First-principles data

At the HSE06 level, SrSnO3 (R-3c) shows a theoretical maximum gap around the Fermi energy of 3.491 eV and a theoretical ε(lowest unoccupied) − ε(highest occupied) of 3.491 eV. Measurements on SrSnO3 (Pnma) find a band gap of 4.1 eV.

According to HSE06, perovskite YbCrO3 has a theoretical maximum gap around the Fermi energy of 3.607 eV, a theoretical ε(lowest unoccupied) − ε(highest occupied) of 3.607 eV and a highest spin magnetic moment among all atomic sites of 2.415 Bohr magnetons. In the lab, it shows an ordered moment of 2.8 μB (for Cr, 4.2 K).

According to DD-r2SCANH, delafossite AgInO2 has a theoretical maximum gap around the Fermi energy of 2.231 eV and a theoretical ε(lowest unoccupied) − ε(highest occupied) of 2.231 eV. In the lab, AgInO2 (R-3m) shows a band gap of 2.05 eV (3-layer polytype, powder, diffuse reflectance).

At the LDA level, the point defect Ta_{Zn} in zincblende ZnTe (substituted fraction x = 1/16) (remark: doubtful: the moment doesn't fit the electron count, so bands are partly filled on this k-mesh) shows a theoretical maximum gap around the Fermi energy of 1.085 eV and a theoretical ε(lowest unoccupied) − ε(highest occupied) of 0.000 eV. As measured, undoped ZnTe (F-43m) has a band gap of 2.26 eV.

At the HSE06 level, the point defect Ge_{O} (1-fold site) in alpha-V2O5 (Pmmn, orthorhombic) (substituted fraction x = 1/20) (remark: doubtful) shows a theoretical maximum gap around the Fermi energy of 0.729 eV. In the lab, undoped V2O5 (Pmmn) shows a band gap of 2.35 eV.

At the HSE06 level, the point defect As_{S} (site 2 of 2) in a sheet of Mo3S2Se4 (16.7% As-doped) shows a theoretical maximum gap around the Fermi energy of 1.383 eV, a theoretical ε(lowest unoccupied) − ε(highest occupied) of 0.419 eV, a total magnetization of the cell of 1 Bohr magnetons and a highest spin magnetic moment among all atomic sites of 0.233 Bohr magnetons.

At the LDA+U level, Sc2MnTeO8 (Cmmm) shows a theoretical maximum gap around the Fermi energy of 0.603 eV and a theoretical ε(lowest unoccupied) − ε(highest occupied) of 0.603 eV.

At the HLE16 level, the point defect Zr_{V} in NbVO5 (Pnma, orthorhombic) (substituted fraction x = 1/4) (remark: doubtful: the moment doesn't fit the electron count, so bands are partly filled on this k-mesh) shows a theoretical maximum gap around the Fermi energy of 1.660 eV and a theoretical ε(lowest unoccupied) − ε(highest occupied) of 0.000 eV.

According to r2SCAN+D3(BJ), the point defect As_{O} (4-fold site) in pyrochlore-type In2Si2O7 (substituted fraction x = 1/28) has a theoretical maximum gap around the Fermi energy of 1.059 eV.

At the M06-2X level, the neutral point defect V_{Te} (site 2 of 3) in ordered CdS0.5Te0.5 (P3m1, trigonal) (calculated in a cell of 36 atoms) shows a theoretical maximum gap around the Fermi energy of 3.225 eV and a theoretical ε(lowest unoccupied) − ε(highest occupied) of 3.225 eV.

At the r2SCAN+D3(BJ) level, Se substituting for Cl (site 3 of 3) in Zn2Cl3Br (Pmm2) (1 in 12) (remark: doubtful) shows a theoretical maximum gap around the Fermi energy of 2.347 eV.

At the r2SCAN+rVV10 level, the neutral point defect V_{Zn} (next to 4 S) in Cd4Zn2S5Te (P3m1, trigonal) (calculated in a cell of 36 atoms) (remark: doubtful: the moment doesn't fit the electron count, so bands are partly filled on this k-mesh) shows a theoretical maximum gap around the Fermi energy of 1.206 eV and a theoretical ε(lowest unoccupied) − ε(highest occupied) of 0.000 eV.

At the HSE06 level, the neutral point defect v_{F} (site 2 of 2) in AgVF6 (P4_2/mcm, tetragonal) (calculated in a cell of 32 atoms) (remark: doubtful) shows a theoretical maximum gap around the Fermi energy of 1.570 eV.

At the LDA level, the point defect Te_{Se} in ordered CdS0.5Se0.5 (P-4m2, tetragonal) (substituted fraction x = 1/8) shows a theoretical maximum gap around the Fermi energy of 0.382 eV and a theoretical ε(lowest unoccupied) − ε(highest occupied) of 0.382 eV.

At the DD-r2SCANH level, Al4CO4 (Cmc21) shows a theoretical maximum gap around the Fermi energy of 6.614 eV and a theoretical ε(lowest unoccupied) − ε(highest occupied) of 6.614 eV.

At the HSE06 level, Zn substituting for Al (site 1 of 2) in In3AlO6 (R-3) (1 in 4) (remark: doubtful: the cells may be in different spin or electronic states, so their differences needn't come from the stated change) shows a theoretical maximum gap around the Fermi energy of 2.401 eV and a theoretical ε(lowest unoccupied) − ε(highest occupied) of 0.462 eV.

At the HSE06 level, Cd2ZnSSe2 (P3m1) shows a theoretical maximum gap around the Fermi energy of 1.775 eV and a theoretical ε(lowest unoccupied) − ε(highest occupied) of 1.775 eV.

According to HSE06, CuSiF6 (P-1, triclinic) has a theoretical maximum gap around the Fermi energy of 4.799 eV, a theoretical ε(lowest unoccupied) − ε(highest occupied) of 4.799 eV and a highest spin magnetic moment among all atomic sites of 0.876 Bohr magnetons.

According to HSE06, MgCd6HgTe8 (P1) has a theoretical maximum gap around the Fermi energy of 1.407 eV and a theoretical ε(lowest unoccupied) − ε(highest occupied) of 1.407 eV.

At the r²SCAN level, CaPb2SnTe4 (P2/m) shows a theoretical maximum gap around the Fermi energy of 0.788 eV and a theoretical ε(lowest unoccupied) − ε(highest occupied) of 0.788 eV.

At the Hartree-Fock level, vanadium on the Al site in calcium titanate-type MgAl2O4 (substituted fraction x = 1/12) shows a theoretical maximum gap around the Fermi energy of 15.72 eV and a theoretical ε(lowest unoccupied) − ε(highest occupied) of 15.72 eV.

At the HSE06 level, Pb substituting for In (site 3 of 4) in Y3ScIn4N8 (Cm) (1 in 8) shows a theoretical maximum gap around the Fermi energy of 0.623 eV and a theoretical ε(lowest unoccupied) − ε(highest occupied) of 0.000 eV.

According to SCAN+rVV10, the point defect Pb_{Sb} (site 4 of 6) in a sheet of Sb2SSeTe (substituted fraction x = 1/18) (remark: doubtful: the cells may differ in a second way, such as a distortion that only some of them made, so their differences needn't come from the stated change) has a theoretical maximum gap around the Fermi energy of 0.842 eV.

At the HSE06 level, Au substituting for In in corundum-type In2O3 (R-3c) (6.25% Au) shows a theoretical maximum gap around the Fermi energy of 1.612 eV, a theoretical ε(lowest unoccupied) − ε(highest occupied) of 1.612 eV, a total magnetization of the cell of 2 Bohr magnetons and a highest spin magnetic moment among all atomic sites of 0.943 Bohr magnetons. As measured, undoped In2O3 (corundum (α), R-3c) has an optical gap of 3.7 eV.

At the HSE06 level, the point defect Cl_{O} (site 1 of 3) in Ba2LaRuO6 (P-1, triclinic) (substituted fraction x = 1/24) (remark: not the ground state; doubtful) shows a theoretical maximum gap around the Fermi energy of 1.035 eV.

At the revPBE0 level, ordered Mg0.5Zn0.5S0.75Se0.25 (Pm, monoclinic) shows a theoretical maximum gap around the Fermi energy of 4.165 eV and a theoretical ε(lowest unoccupied) − ε(highest occupied) of 4.165 eV.

According to DD-r2SCANH, tetragonal SiS2 (I-42d) has a theoretical maximum gap around the Fermi energy of 4.739 eV and a theoretical ε(lowest unoccupied) − ε(highest occupied) of 4.739 eV.

At the HSE06 level, Al substituting for B in AgBC4N4 (P-43m) (1 in 4) shows a theoretical maximum gap around the Fermi energy of 5.633 eV and a theoretical ε(lowest unoccupied) − ε(highest occupied) of 5.633 eV.

At the RS-DDH level, an Ir substitutional on Bi in rhombohedral Bi<sub>2</sub>Se<sub>3</sub> (R-3m) (site fraction 1/14) shows a theoretical maximum gap around the Fermi energy of 0.584 eV and a theoretical ε(lowest unoccupied) − ε(highest occupied) of 0.584 eV. As measured, undoped Bi2Se3 (tetradymite, R-3m) has a band gap of 0.27 eV (298 K).

According to HSE06, perovskite YGaO3 (Pnma, orthorhombic) has a theoretical maximum gap around the Fermi energy of 5.763 eV and a theoretical ε(lowest unoccupied) − ε(highest occupied) of 5.763 eV.

At the HSE06 level, S substituting for As (next to 1 Al and 3 In) in In2AlAs2Sb (Cm) (1 in 12) shows a theoretical maximum gap around the Fermi energy of 0.574 eV and a theoretical ε(lowest unoccupied) − ε(highest occupied) of 0.000 eV.

At the MS1 level, Ga4Al20SiAs11Sb12 (P3m1, trigonal) shows a theoretical maximum gap around the Fermi energy of 0.645 eV and a theoretical ε(lowest unoccupied) − ε(highest occupied) of 0.000 eV.